First-principles data

With r²SCAN, we obtain for tetragonal Mo<sub>5</sub>Ge<sub>3</sub> (I4/mcm) (uniaxial ε_[001] = +1.5%, ε<sub>⊥</sub> = 0) a mean distance to the nearest neighbour of 2.568 Å, a shortest distance from Ge to its first shell of neighbours of 2.516 Å and a longest distance from Ge to its first shell of neighbours of 2.854 Å.

With MACE-MPA-0 (machine-learned potential), we obtain for orthorhombic CeNiAlSi<sub>3</sub> (Cmcm) a volume of 16 Å³/atom.

Calculations on monoclinic Tl<sub>2</sub>PdHg<sub>2</sub>Cl<sub>8</sub> (C2/m) with rVV10 yield a computed band gap of 1.4 eV.

Calculations on monoclinic TiSn<sub>3</sub>SSe<sub>7</sub> (Pm) with DFT-LDA (remark: doubtful: it includes the strain energy of another functional's geometry) yield an energy of formation of -0.5 eV/atom.

With PBEsol+DMFT, we obtain for orthorhombic RuNi<sub>5</sub> (Cmmm) a largest lasting moment of a d shell in the paramagnet of 0.366 μB, a largest instantaneous moment of a d shell of 1.567 μB and a mass enhancement of the quasiparticles of 1.695.

Calculations on Ir4Mg3Si (I4/mmm) (on the lattice of Ir4Zn3Si) with GGA-PBEsol yield a density of states within about 0.2 eV of the Fermi level of 0.328 states/eV per atom, a shear modulus (Hill average) of 125.9 GPa, a Young's modulus (Hill average) of 322.4 GPa, an elastic constant C11 of 430.7 GPa, an elastic constant C12 of 149.3 GPa and an elastic constant C13 of 168.9 GPa.

With HSE, we obtain for tetragonal Ta<sub>4</sub>Pt<sub>5</sub>Pd (P4/mmm) (uniaxial [100] strain of +4.5%) a computed band gap of 0.0 eV.

With HSE, we obtain for trigonal Li<sub>3</sub>YSb<sub>2</sub> (P-3m1) (remark: doubtful: it includes the strain energy of another functional's geometry) an energy of formation of -1.0 eV/atom.

Calculations on triclinic C<sub>3</sub>H<sub>20</sub>Cl<sub>2</sub>N<sub>2</sub>O<sub>5</sub>Pt (P-1) with r²SCAN+D3(BJ) yield a volume of 9 Å³/atom. Experiment gives C3H20Cl2N2O5Pt (P-1) a volume of 9.32 Å³/atom (150 K, diffraction).

Calculations on trigonal La<sub>2</sub>Al<sub>2</sub>Pb<sub>3</sub>Ge (P3m1) (uniaxial [11-20] strain of +1.6%) with GGA-PBEsol yield a density of states within about 0.2 eV of the Fermi level of 0.549 states/eV per atom, an energy relative to the unstrained cell of 0.762 meV/atom and a uniaxial stress, positive in tension of 0.663 GPa.

Calculations on Li2O (Pnma) (+1.5% uniaxial strain along [001], other dimensions held) with r²SCAN (remark: doubtful) yield a hole mass (harmonic mean over directions) of 1.575 m_e.

With r²SCAN, we obtain for triclinic HfTi<sub>3</sub>CN<sub>2</sub> (P1) a volume of 12 Å³/atom.

With GGA-PBEsol, we obtain for rhombohedral AgPd<sub>2</sub>Sn<sub>4</sub> (R-3m) (with the lattice vectors of AgCu<sub>2</sub>Sn<sub>4</sub>) (remark: doubtful) a density of states within about 0.2 eV of the Fermi level of 0.337 states/eV per atom.

Calculations on tetragonal HgTa<sub>2</sub>O<sub>6</sub> (P4<sub>2</sub>/mnm) with r²SCAN yield a shear modulus (Hill average) of 65.75 GPa, a Young's modulus (Hill average) of 177.7 GPa, an elastic constant C11 of 248.4 GPa, an elastic constant C12 of 166.5 GPa and an elastic constant C13 of 163.3 GPa.

With WC, we obtain for TiW4 (I4/m) a density of states within about 0.2 eV of the Fermi level of 0.566 states/eV per atom.

With HSE06+D3, we obtain for monoclinic C<sub>2</sub>H<sub>6</sub>Hg (P2<sub>1</sub>/c) (+3.38% [001]/[010] shear strain) a mean distance to the nearest neighbour of 1.204 Å, a shortest distance from Hg to its first shell of neighbours of 2.104 Å and a longest distance from Hg to its first shell of neighbours of 2.108 Å.

Calculations on AuCdAlTe3 (Cm) with HSE yield an energy of formation of -0.4 eV/atom.

Calculations on WSeTe (P-1) (P-1 order) with r²SCAN+D3(BJ) yield a density of 9.039 g/cm³, a mean distance to the nearest neighbour of 2.610 Å, a lattice constant a of 6.772 Å, a lattice constant b of 6.971 Å and a lattice constant c of 7.589 Å.

Calculations on Ti4Cu3 (I4/mmm) with WC yield a density of states within about 0.2 eV of the Fermi level of 0.633 states/eV per atom.

Calculations on ReVS2Se2 (P-6m2, #187) with rVV10 yield an energy of formation of -0.5 eV/atom.

With rVV10, we obtain for triclinic C<sub>26</sub>H<sub>18</sub>Se<sub>2</sub> (P-1) (remark: doubtful: the cell isn't fully relaxed) a computed smallest direct gap of 1.863 eV.

Calculations on Rb2PdPtO4 (P1, #1) with GGA-PBEsol (remark: doubtful: it relaxed to a cell whose proportions differ from the given one's by over 8%) yield a volume of 21 Å³/atom.

Calculations on rhombohedral GaBSb<sub>2</sub> (R3m) with PET-OMat-S (machine-learned potential) yield an energy of formation of 0.3 eV/atom.

With SOGGA11, we obtain for Si8C2SnGe5 (Fmm2) a density of states within about 0.4 eV of the Fermi level of 0.170 states/eV per atom.